Simulation summary

Task: estimate the CHGNet 0.3.0 (machine-learned potential) result for NiCo5 (space group P2/m) (-1.5% biaxial strain in the (001) plane).
Answer: average volume per atom 10.6 Å³ per atom

Q: What does PBE give for ScKSTe (space group R3m) (-1.5% uniaxial strain along [11-20])?
A: The average volume per atom is 27.6 Å³ per atom.

Q: What does LDA give for Ge5C (space group I-4m2)?
A: The calculated electronic band gap is 0.00 eV.

Task: estimate the MACE-MPA-0 (machine-learned potential) result for Al2Ga2InSb5 (space group Imm2).
Answer: bulk modulus B0 49 GPa

Q: What does LDA give for Al3B5N8 (space group Imm2)?
A: The formation energy from the elements is -1.24 eV/atom.

Task: estimate the PBE+D3(BJ) result for InOBr (space group Pmmn) (+1.5% uniaxial strain along [010]).
Answer: lattice parameter a 3.644 Å, unit cell dimension b 4.159 Å, unit-cell edge length c 8.646 Å, density 5.342 g/cc, mean nearest-neighbour (NN) spacing 2.347 Å and min. In–1NN distance 2.179 Å
In the lab, InOBr (Pmmn) shows a = 3.611 Å (quoted from ICSD 24059, on the paper's own axes).

Task: estimate the rev-vdW-DF2 result for CdI2-type CoBr2 (spins alternating (10-10) planes).
Answer: average volume per atom 23.3 Å³ per atom

Q: What does r2SCAN+rVV10 give for 1T-TiSe2 (space group P-3m1) (-2.4% biaxial strain in the (0001) plane)?
A: The average volume per atom is 21.3 Å³ per atom.
In the lab, unstrained TiSe2 (P-3m1) shows a volume of 21.80 Å³/atom (diffraction).

Task: estimate the PBE result for CuSO4 (space group Pmn21).
Answer: net magnetic moment μ 0.15 μB per atom

Task: estimate the PBE+D3 result for CdSiN2 (space group P3m1).
Answer: calculated electronic band gap 0.00 eV

Q: What does PET-MAD-S 1.6 (machine-learned potential) give for AlNbTiC (space group P-6m2) (+3% uniaxial strain along [0001], other dimensions held)?
A: The E_strained − E_unstrained is 9.638 meV/atom and the uniaxial stress σ (positive in tension) is 7.200 GPa.

Q: What does rev-vdW-DF2 give for TaNO (space group C2/m)?
A: The me* is 1.11 m0.